Calculated properties

Within PBE, cubic TiZrBa₂O₆ [Fm3̄m] (remark: doubtful: it includes the strain energy of another functional's geometry) is found to have a total-energy difference E − E_P4/mmm of -12.84 meV per atom.

Within MACE-MPA-0 (machine-learned potential), alpha-tungsten monoboride [I4₁/amd] is found to have a mean atomic volume of 10.5 Å³ per atom. Measurements on it find a volume of 10.27 Å³/atom (diffraction).

Within PBE, hexagonal BiGaTlI [P6₃mc] is found to have a density of 6.444 g/cc, an average nearest-neighbor distance ⟨dNN⟩ of 2.904 angstrom, an a of 5.234 angstrom, a c-axis length of 13.25 angstrom and a mean bond length between the Tl site and its 4 nearest neighbours of 3.083 angstrom.

monoclinic Sn₂Cu₃Ag₃ [Pm] was studied in PBE, where its min. Ag–1NN distance equals 2.734 angstrom and its longest center-to-vertex distance in the Ag coordination polyhedron equals 3.323 angstrom.